First-principles data

Formula; Space group; Case; Functional; Remark; Theoretical band gap [eV]; experimental value
Cd₃In₂GaP₃Se₃; Cm; at 2 GPa; DFT-PBEsol; -; 0.67; -
HfVS₂Se₂; C2/m; -; rev-vdW-DF2; -; 0.00; -
Ag2ZnSiTe4; I-4; -; DFT-HSE06; -; 1.56; -
TiSiC2; P-4m2; +2% uniaxial strain along [001], other dimensions held; mTASK; -; 0.73; -
CuSi₂P₃; Imm2; -1% biaxial strain in the (100) plane; DFT (LDA); -; 0.00; -
wolframite-type InVO4; P2/c; -; HSE12s; -; 3.38; -
ordered Ga₂.₅Al₀.₅NP₂; P3m1; -0.8% biaxial strain in the (11-20) plane; LAK; -; 0.00; -
Au2AlBSe4; I-4; -; DD-r²SCANH; -; 1.29; -
magnesium peroxide; Pa-3; -1.5% biaxial strain in the (001) plane; DFT-HSE06; -; 6.39; MgO2 (Pa-3): optical gap 4.41 eV (nanostructure, UV-Vis absorption)
Ti₃NbPdPt; I4/mmm; -; DFT-r2SCAN; -; 0.00; -
ordered PtCd₀.₅Zn₀.₅; P4/mmm; -; DFT-HSE06; -; 0.00; -
ordered AlP₀.₅As₀.₅; P-4m2; -1% biaxial strain in the (110) plane; DFT-PBEsol; -; 1.24; -
TiW₅Si₄; P4/mmm; -; DFT-HSE06; -; 0.00; -
HfPb; Cmcm; -; HISS; -; 0.00; -
ZnFeP2O7; P1; -; DFT-HSE06; -; 3.91; -
HgTlAs₃O₆; R3; -; DFT-r2SCAN; -; 2.19; -
SrAu₄In; F-43m; -; DFT-HSE06; -; 0.00; -
ordered Mg₀.₂Hg₀.₂Zn₀.₆S; R3m; on the lattice of CdHgZn3S5; DD-r²SCANH+SOC; -; 2.39; -
epsilon-tricobalt nitride; -; -2.25% biaxial strain in the (11-20) plane; DFT-HSE06; doubtful: the cell isn't fully relaxed; 0.00; -
Ga₅AlP₄As₂; P3m1; -2% uniaxial strain along [11-20]; M06-SX; -; 0.96; -
ScAlF₆; Fm-3m; -; DD-r²SCANH; -; 13.85; -
Mg₂H₂O₃; P-3m1; -2% uniaxial strain along [11-20]; DD-r²SCANH; -; 8.13; -
Ge₃Si₆C; Cm; -; AM05; -; 0.00; -
ordered Cd₀.₄Zn₀.₆S₀.₈Se₀.₂; I-4m2; -; PBE0; -; 2.95; -